Computed values

Compound  Symmetry  Method  Volume [Å³ per atom]  experimental value
baddeleyite (zirconia)  -  vdW-DF3-opt2  11.8  volume = 11.74 Å³/atom (diffraction)
beryllium  No. 194  OFR2  8.0  volume = 8.11 Å³/atom (diffraction)
beryllium iodide  No. 142  MS2  36.2  volume = 33.01 Å³/atom (diffraction)
praseodymium aluminate  No. 167  r2SCAN0  10.6  volume = 10.78 Å³/atom (diffraction)
hexagonal sodium antimonide  -  OFR2  28.2  volume = 29.48 Å³/atom (diffraction)
Ba2HgS5  No. 62  DFT (r2SCAN)  28.1  volume = 27.67 Å³/atom (293 K, diffraction)
delafossite copper indium oxide  No. 166  r2SCAN+rVV10  13.5  volume = 13.60 Å³/atom (diffraction)
Na2IrO3  C2/m  r2SCANh  11.1  -
MoSi2-type Hf2Cu  No. 139  r2SCAN+D3  18.2  volume = 18.64 Å³/atom (diffraction)
α-magnesium bismuthide  -  MS2  27.6  -
B2 RhGa  Pm-3m  DFT (PBE)  14.0  volume = 13.55 Å³/atom (diffraction)
rhombohedral gallium fluoride  -  revTPSS  12.2  volume = 11.77 Å³/atom (293 K, diffraction)